compound & symmetry & case & functional & result & observed \\
\hline
Li2CaZrO4 & P-3m1, trigonal & - & LDA & formation energy -2.98 eV/atom & - \\
ordered W0.5Mo0.5Si2 & P2, monoclinic & - & HSE06 & computed smallest direct gap 1.005 eV & - \\
AlTaO4 & C2/c, monoclinic & 3 GPa & HSE06@PBE & computed band gap 5.29 eV & - \\
1T-Li2MnO2 & - & [0001] axis strained uniaxially by +1% & PBEsol & largest spin moment on one atom 4.419 μB; energy relative to the unstrained cell 0.294 meV/atom; uniaxial stress, positive in tension 1.401 GPa & - \\
L10 FePt & P4/mmm & at 10 GPa & LDA & net magnetic moment 1.55 μB/atom & FePt (P4/mmm) at ambient pressure: net moment 1.7 μB/atom \\
MoSeTe & - & sheet & HSE06 & computed smallest direct gap 1.718 eV & - \\
MgLu4Ni & F-43m, cubic & - & PBE & formation energy -0.22 eV/atom & - \\
LuLa4Sc3Si4 & C2/m & -0.5% uniaxial strain along [001] & WC & density of states within about 0.4 eV of the Fermi level 1.093 states/eV per atom & - \\